Calculated properties

At the PBEsol level, YTaNb26V26C54 in P-3m1 shows a magnetic moment per atom of 0.00 μ_B/atom.
According to r2SCAN, MnNi2Sn2 in P-3m1 has a formation energy of -0.19 eV atom⁻¹.
At the HSEsol level, CdGa2SiN4 in Pmn2_1 shows a theoretical direct gap E_g^dir of 3.63 eV, a theoretical band gap with SOC of 3.32 eV, a ρ_calc of 6.15 g/cc and a formation energy with respect to competing phases of 42 meV per atom.
At the r2SCAN level, LiCu2Te2 in Pmma shows a volume per atom of 21.6 Å³/atom.
According to r2SCAN, a (100)-oriented surface of Sr6HfO8 in Fm-3m has an E_surf of 0.66 J/m^2.
According to r2SCAN, sodium yttrium bromide in P2_1/c has a modulus of rigidity of 9 GPa and an E of 23 GPa.
According to r2SCAN, pyrochlore dysprosium dititanate has a ρ_calc of 6.90 g/cc and a formation energy with respect to competing phases of 14 meV per atom. When Dy2Ti2O7 (Fd-3m) is measured, the density is 6870 kg/m³.
According to HSE06, SrSi4O9 in C2 has a theoretical energy band gap of 6.48 eV.
At the the study of a defect (r2SCAN+rVV10, against HSE06's band edges) level, an interstitial H atom (H_{i}) in In4SnSe4 in I-4 shows an E_f(defect) at E_F = (E_V + E_C)/2 for the most favorable chemical potentials of 1.23 eV.
At the PBEsol level, Sr15Ti16N32 in P4mm shows a modulus of rigidity of 47 GPa and an E of 125 GPa.
At the r2SCAN level, Ti4Co7Si4 in P-43m shows a formation energy of -0.67 eV atom⁻¹.
According to r2SCAN, TaRu3C in Pm-3m has a ρ_calc of 12.63 g/cc, a formation energy with respect to competing phases of 206 meV per atom, a crystal binding energy relative to isolated atoms of 6.97 eV atom⁻¹ and a total density of states (TDOS) at E_F of 0.64 per eV per atom.
At the r2SCAN level, Ir6BeGa4Al in P4mm shows a formation energy of -0.58 eV atom⁻¹.
According to r2SCANh, Pb7PdTi16O40 in Amm2 has a volume per atom of 13.9 Å³/atom.
At the r2SCAN+rVV10 level, RaLaYSnOS in P4/nmm shows a magnetic moment per atom of 0.00 μ_B/atom.
At the r2SCAN level, Dy12Si12O41 in C2/m shows a formation energy of -3.48 eV atom⁻¹.
At the r2SCAN level, FePt4Cd in P4/mmm shows a modulus of rigidity of 61 GPa and an E of 166 GPa.
At the r2SCAN level, Sc6Zr2N7 in Fm-3m shows a magnetic moment per atom of 0.00 μ_B/atom.
According to r2SCAN, TlBa2W2ReO12 in C2/c has a ρ_calc of 6.56 g/cc, a formation energy with respect to competing phases of 6 meV per atom and a crystal binding energy relative to isolated atoms of 6.00 eV atom⁻¹.
At the r2SCANh level, ilmenite-type ZnTiO3 in R-3 shows a volume per atom of 10.2 Å³/atom.
At the r2SCAN level, a (120)-oriented surface of Ni7Cu4Si in Pmmm shows a r2SCAN molecular adsorption energy of H2O of -0.45 eV.
At the r2SCAN level, Sc9Al in Amm2 (remark: the magnetic order is undecided) shows a maximum magnetic moment on an individual atom of 0.46 Bohr magnetons, a J_s of 0.25 T, an abs((N_↑ − N_↓)/(N_↑ + N_↓)) at E_F of 11 % and a FM stabilisation energy against the most favourable competing order of 1 meV per magnetic atom.
At the HSE06+D3 level, molybdenum(IV) telluride in P6_3/mmc shows a formation energy of -0.34 eV atom⁻¹. Experiment gives MoTe2 (P21/m) a formation enthalpy of -84 kJ/mol (powder, 298.15 K, quoted from O'Hare and Hope).
At the G0W0@r2SCAN level, InGa3(BO3)4 in R-3 shows a theoretical G0W0 band gap of 6.82 eV.
According to r2SCAN, a (100)-oriented surface of indium mononitride in Pnnm has an E_surf of 1.32 J/m^2.
According to r2SCAN, Ca5Sn2Te8 in Immm has a ρ_calc of 4.71 g/cc, a formation energy with respect to competing phases of 56 meV per atom, a crystal binding energy relative to isolated atoms of 3.64 eV atom⁻¹ and a total density of states (TDOS) at E_F of 0.13 per eV per atom.
At the r2SCAN level, Tl2Pb4La4Ti5O21 in P4/m shows a formation energy of -2.69 eV atom⁻¹.
According to r2SCAN, YB2C in Pbam has a bulk modulus B of 185 GPa.
At the r2SCAN+rVV10 level, In2Se in P-3m1 shows an elongation of the equilibrium crystal habit of 1.07, a particle flatness (Wulff model) of 1, a ⟨γ⟩_Wulff of 0.38 J/m^2, a 5 nm particle formation energy of -0.308 eV atom⁻¹, a degree of sphericity of the equilibrium crystal habit of 0.96 and a contribution of {0001} to the surface area of the equilibrium crystal shape (ECS) of 1 %.
At the r2SCAN+rVV10 level, Ca2ZnN2 in I4/mmm shows a ρ_calc of 3.65 g/cc, a formation energy with respect to competing phases of -113 meV per atom and a crystal binding energy relative to isolated atoms of 4.05 eV atom⁻¹.
According to r2SCAN, the (10-2) surface of SnSi9 in P21 has an E_surf of 1.25 J/m^2.
At the HSE06 level, Ba3Ca5Te8 in R-3m shows a theoretical direct gap E_g^dir of 2.15 eV and a theoretical band gap with SOC of 1.87 eV.